[optB86b-vdW] hexagonal Ta4AlC3 (tantalum aluminum carbide) in P63/mmc: bulk modulus B = 245 GPa [observed: bulk modulus = 261 GPa (high-pressure X-ray diffraction)]
[DFT-LDA] scheelite ZrGeO4: unit cell dimension a = 4.830 Å, cell length c = 10.427 Å [observed: a = 4.87, c = 10.57 Å (scheelite type)]
[HSEsol] tetragonal CeCu2Si2 (cerium copper silicide) in I4/mmm: unit cell dimension a = 4.065 Å, cell length c = 9.854 Å [observed: a = 4.092, c = 9.91 Å (198 K, diffraction)]
[rev-vdW-DF2, Reuss's bound, as under hydrostatic pressure] rhodochrosite (MnCO3): bulk modulus B = 100 GPa [observed: bulk modulus = 114 GPa (rhodochrosite)]
[vdW-DF3-opt2] RbSc(SeO3)2 in P63mc: unit cell dimension a = 5.652 Å, cell length c = 11.782 Å [observed: a = 5.593, c = 12.233 Å (298 K, diffraction)]
[PBE+U] monoclinic CrP4 (chromium phosphide) in C2/c: longitudinal sound velocity = 7.31 km/s, transverse elastic wave velocity = 4.50 km/s, characteristic Debye temperature Θ = 568 K
[r²SCAN+rVV10] monoclinic SnGeS3 in P21/c: ΔE_f = -0.45 eV atom⁻¹
[vdW-DF3-opt2] UAl3 in Pm-3m: local spin moment on U = 2.03 μB
[HSE06+D3] alpha-ZrW2O8 (remark: D3 may have made this false): mean atomic volume = 17.4 Å³/atom [observed: volume = 17.44 Å³/atom (diffraction)]
[rev-vdW-DF2] monazite LaPO4: C33 = 183 GPa, C44 = 46.2 GPa, C66 = 45.5 GPa
[BEEF-vdW] Cs3As in P63cm: mean atomic volume = 52.9 Å³/atom [observed: volume = 46.77 Å³/atom (293 K, diffraction)]
[DFT-LDA] orthorhombic La-Al compound LaAl in Cmcm: unit cell dimension a = 9.301 Å, unit-cell parameter b = 7.622 Å, cell length c = 5.582 Å
[HSE06+D3] 1T-CrTe2 in P-3m1 (remark: D3 may have made this false): characteristic Debye temperature Θ = 185 K
[PET-OMat (a learned potential that was trained on PBE), at its own relaxed structure and not DFT's] pyrite CoS2: mean atomic volume = 14.0 Å³/atom [observed: volume = 14.16 Å³/atom (295 K, diffraction)]
[r²SCAN+D3] monoclinic Sr2YbNbO6 (strontium ytterbium niobium oxide) in P21/c: local spin moment on Yb = 0.94 μB
[optB86b-vdW] CdSb in Pbca: unit cell dimension a = 6.530 Å, unit-cell parameter b = 8.324 Å, cell length c = 8.599 Å [observed: a = 6.47 Å (300 K, on the paper's own axes)]